tetragonal ordered Ba₃In₀.₅Ga₀.₅O₅ (I4̄2m)
functional: r²SCAN+D3(BJ)
calculated band gap: 0.0 eV

tetragonal HfO₄Si (I4₁/amd), at 15 GPa
functional: PBE0
calculated band gap: 8.4 eV
observed: HfO4Si (amorphous) at ambient pressure: band gap 6.0 eV

rhombohedral Be₂CdS₅Zn₂ (R3m), +3% biaxial strain in the (11-20) plane
functional: r²SCAN
calculated band gap: 2.2 eV

monoclinic ordered GeS₀.₄Se₀.₂Te₀.₄ (C2/m)
functional: HSE06
calculated band gap: 0.4 eV

berndtite (S₂Sn) (P3̄m1)
functional: RS-DDH
calculated band gap: 2.3 eV
observed: band gap 2.1 eV (berndtite)

orthorhombic Si₂TaTi (Pmn2₁)
functional: HSE06
calculated band gap: 0.0 eV

211 MAX phase AlCNb₂
functional: HSE06
calculated band gap: 0.0 eV
observed: band gap 0 eV (MAX phase, a metal, no gap)

orthorhombic NiSc₂Zn (Amm2)
functional: r²SCAN
calculated band gap: 0.0 eV

rhombohedral BaPbSe₂ (R3̄m)
functional: HSE12
calculated band gap: 2.5 eV

rhombohedral RbS₂Y (R3̄m), at 1 GPa
functional: HSE06@PBE
calculated band gap: 3.3 eV
observed: RbS2Y (R-3m): band gap 4.04 eV (doped, band edge in photoluminescence excitation)

greenockite (CdS)
functional: PBEsol0
calculated band gap: 2.5 eV
observed: band gap 2.42 eV (hexagonal)

tetragonal Na₂O₄Te (I4/mmm)
functional: RS-DDH
calculated band gap: 4.4 eV